DFT results

cubic AlGa₂ (Fm-3m) was studied in r2SCAN (remark: doubtful), where its density of states within about 0.2 eV of the Fermi energy equals 0.379 states/eV per atom and its average Fermi velocity equals 12.58 10⁵ m/s. tetragonal PtCuAl₄ (I422) was studied in optB88-vdW (remark: doubtful), where its density of states within about 0.2 eV of the Fermi energy equals 0.411 states/eV per atom. Within PET-OMat-S (machine-learned potential), tetragonal Ca₂ZnN₂ (I4/mmm) is found to have a cell volume per atom of 16.4 Å³ per atom. As measured, it has a volume of 16.26 Å³/atom (diffraction). Cu ((001) plane strained biaxially by -1.6%) was studied in PBEsol, where its density of states within about 0.2 eV of the Fermi energy equals 0.297 states/eV per atom, its average Fermi velocity equals 10.89 10⁵ m/s, its direction-averaged Drude plasma frequency equals 9.134 eV, its in-plane Drude plasma frequency equals 9.122 eV, its unscreened plasma frequency along c equals 9.160 eV and its ⟨ρλ⟩ (orientational average) equals 6.452 10⁻¹⁶ Ω m². As measured, unstrained Cu (Fm-3m) has a plasma energy of 8.8 eV (Drude fit to optical data) and a plasma energy of 8.76 eV (Drude fit to optical data). Within PBE, monoclinic ordered FeSe₁.₅S₀.₅ (Pm) is found to have an alloy formation enthalpy from the Pnnm parent compounds FeS₂ and FeSe₂ of 19.77 meV atom⁻¹. trigonal RuAgCu₂ (P3m1) was studied in SevenNet-0 (machine-learned potential), where its elastic modulus C44 equals 12.84 GPa, its νH equals 0.405, its longitudinal wave velocity of the polycrystalline aggregate equals 3.877 km/s, its S-wave velocity of the polycrystalline material equals 1.547 km/s and its Debye temperature from elastic wave velocities equals 216.3 K. cubic TiNi₂Al (Fm-3m) was studied in PBEsol, where its electron-phonon coupling parameter equals 0.649 and its electron MFP at 300 K equals 2.389 nm. Within PET-OMAD-S (machine-learned potential), CdTe ((110) plane strained biaxially by -1%) is found to have an energy relative to the unstrained structure of 1.348 meV atom⁻¹ and a half-trace of the in-plane stress tensor (compression negative) of -0.638 GPa. Within r2SCAN, rock-salt NbC (Fm-3m) is found to have an E_f of -0.70 eV per atom. Measurements on it find a formation enthalpy of -138.9 kJ/mol (298 K). wurtzite Si₀.₅Ge₀.₅ was studied in PBEsol, where its theoretical lowest direct bandgap equals 0.410 eV. Within PBEsol, 3R-CaSi₂ (R-3m) (-1.2% uniaxial strain parallel to [11-20]) is found to have an intrinsic resistivity at 300 K of 33.9 uOhm cm. As measured, unstrained CaSi2 (3-layer polytype, R-3m) has a resistivity of 33.2 μΩ cm (polycrystal, 273 K). zinc-blende BeS (-3% uniaxial strain parallel to [111]) was studied in PBE, where its cell volume per atom equals 14.3 Å³ per atom. rhombohedral ordered Sc₀.₅In₀.₅N (R3m) ((0001) plane strained biaxially by +0.8%) was studied in PBEsol, where its cell parameter a equals 3.515 Å, its c equals 16.77 Å, its density equals 5.214 g cm⁻³, its mean nearest-neighbor separation equals 2.106 Å, its shortest N nearest-neighbour distance equals 2.074 Å and its first-shell N bond distance (max.) equals 2.173 Å. ferroelectric LiNbO₃ (R3c) was studied in PBE (remark: doubtful), where its effective mass of electrons equals 1.14 m_e. C15 ZrZn2 (Fd-3m) (-3% uniaxial strain along [001], other dimensions held) was studied in PBE, where its density of states within about 0.2 eV of the Fermi energy equals 1.196 states/eV per atom. Within PBEsol, alpha-Sn is found to have a cell parameter a of 6.538 Å, a density of 5.642 g cm⁻³, a mean nearest-neighbor separation of 2.831 Å and an average distance from Sn to its 4 nearest neighbors of 2.831 Å. Experimentally, it has a = 6.489 Å (α, diamond, below 13 C) and a density of 5765 kg/m³ (α-Sn, 274 K). tetragonal InAl₂PAs₂ (I-4m2) ((001) plane strained biaxially by +1.5%) was studied in r2SCAN, where its effective mass of electrons equals 0.15 m_e. Within HSE06@PBE, ZnSe (-2% uniaxial strain parallel to [111]) is found to have a theoretical lowest direct bandgap of 2.323 eV. When unstrained ZnSe (sphalerite, F-43m) is measured, the band gap is 2.58 eV (at Γ). hexagonal SrAlSi (P-6m2) was studied in PET-OMAD-S (machine-learned potential), where its E_f equals -0.42 eV per atom. rock-salt SnAs (Fm-3m) (at 4.5 GPa) was studied in PBEsol, where its density of states within about 0.2 eV of the Fermi energy equals 0.303 states/eV per atom, its average Fermi velocity equals 15.33 10⁵ m/s, its direction-averaged Drude plasma frequency equals 9.232 eV and its ⟨ρλ⟩ (orientational average) equals 8.924 10⁻¹⁶ Ω m². cubic Li₄ClF₃ (Pm-3m) was studied in LDA, where its theoretical energy gap equals 7.52 eV. rhombohedral NaTiO₂ (R-3m) (with the lattice vectors of NaScO₂) was studied in PBEsol, where its magnetic moment per atom equals 0.25 Bohr magnetons per atom. Within PBEsol, fluorite-type CoSi₂ (Fm-3m) (-1% uniaxial strain parallel to [110]) is found to have a density of 5.118 g cm⁻³, a mean nearest-neighbor separation of 2.295 Å, a shortest Si nearest-neighbour distance of 2.295 Å, a first-shell Si bond distance (max.) of 2.301 Å and an average transverse strain of 0.332 %. As measured, unstrained CoSi2 (Fm-3m) has a density of 4.9 g/cm³ (300 K). GaN ((0001) plane strained biaxially by -1%) was studied in SCAN, where its cell volume per atom equals 11.2 Å³ per atom. Experiment gives unstrained GaN (P63mc) a volume of 11.52 Å³/atom (diffraction).